Task: estimate the HSE12s result for Re4NbTa2 (space group #12).
Answer: cell volume per atom 15.8 Å³ per atom

Q: What does DFT (PBEsol) give for Al6NiRhCo4 (space group #44) (uniaxially strained by -1% along [001])?
A: The cell volume per atom is 11.7 Å³ per atom.

Q: What does DFT (PBEsol) give for Ru2CoNi4 (space group Imm2)?
A: The cell volume per atom is 11.3 Å³ per atom.

Task: estimate the rev-vdW-DF2 result for HgCN2 (space group #14).
Answer: cell volume per atom 15.5 Å³ per atom
In experiments on it, the volume is 15.25 Å³/atom (diffraction).

Q: What does DFT (PBEsol) give for InGa6Sb7 (space group R3m)?
A: The cell volume per atom is 29.5 Å³ per atom.

Q: What does DFT (PBEsol) give for GaFe5Si2 (space group #139)?
A: The cell volume per atom is 10.6 Å³ per atom.

Task: estimate the DFT-LDA result for Ga2InSe4 (space group #111) (remark: doubtful: it relaxed to a cell whose proportions differ from the given one's by over 8%).
Answer: cell volume per atom 25.6 Å³ per atom

Q: What does PET-OMAD-S+D3(BJ) (machine-learned potential) give for C4HN5 (space group P21/c) (at 6 GPa)?
A: The cell volume per atom is 9.6 Å³ per atom.
As measured, C4HN5 (P21/c) at ambient pressure has a volume of 12.72 Å³/atom (200 K, diffraction).

Q: What does DFT (PBEsol) give for Ru2Bi3ScO9 (space group #12) (external pressure of 10 GPa) (remark: doubtful)?
A: The cell volume per atom is 12.1 Å³ per atom.

Task: estimate the MACE-MPA-0 (machine-learned potential) result for H4SnNCl3 (space group #146).
Answer: cell volume per atom 20.1 Å³ per atom

Q: What does MS-B86bl give for CoPb2PO6 (space group #225)?
A: The cell volume per atom is 11.2 Å³ per atom.

Q: What does MACE-MPA-0 (machine-learned potential) give for Gd2BaSe3 (space group #12) ((100) in-plane biaxial strain of +1.6%)?
A: The cell volume per atom is 28.9 Å³ per atom.

Q: What does PET-OMAD-S+D3(BJ) (machine-learned potential) give for C2N2Se3 (space group Pnma)?
A: The cell volume per atom is 18.9 Å³ per atom.
In the lab, it shows a volume of 21.32 Å³/atom (125 K, diffraction).

Task: estimate the MACE-MPA-0 (machine-learned potential) result for ReAg2Cl6 (space group #225).
Answer: cell volume per atom 24.5 Å³ per atom
In experiments on ReAg2Cl6 (R-3), the volume is 23.19 Å³/atom (293 K, diffraction).

Task: estimate the DFT (PBEsol) result for Ti4FeRh (space group P4/mmm) (-0.5% uniaxial strain along [110]).
Answer: cell volume per atom 14.3 Å³ per atom

Task: estimate the PET-OMat-S (machine-learned potential) result for Ti4CoZn3 (space group P4/mmm).
Answer: cell volume per atom 15.0 Å³ per atom